PET-OMat-S (machine-learned potential) predicts that Ag2Hg2TiS4 in I-42m, #121 has a mean atomic volume of 23.3 Å³/atom.
DFT-PBEsol gives TiRuCu in I4mm, #107 a mean atomic volume of 13.6 Å³/atom.
MACE-MPA-0 (machine-learned potential) gives Pb4CdS4Te in I4/m, #87 a mean atomic volume of 27.8 Å³/atom.
DFT (LDA) gives CH3Cl in P21/c (at 2 GPa) a mean atomic volume of 9.2 Å³/atom.
rev-vdW-DF2 gives PtTa2Te6 in C2/m, #12 a mean atomic volume of 27.1 Å³/atom.
When PdSi (Pnma) at ambient pressure is measured, the volume is 14.51 Å³/atom (diffraction). DFT (LDA) predicts that PdSi in Pm-3m, #221 (at 3 GPa) has a mean atomic volume of 13.4 Å³/atom.
optB86b-vdW predicts that SnTiH6 in Fm-3m, #225 has a mean atomic volume of 13.5 Å³/atom.
In experiments on C3H3IO2 (Cmce) at ambient pressure, the volume is 13.97 Å³/atom (213 K, diffraction). r2SCAN+D3(BJ) predicts that C3H3IO2 in Cmce, #64 (at 1 GPa) has a mean atomic volume of 12.4 Å³/atom.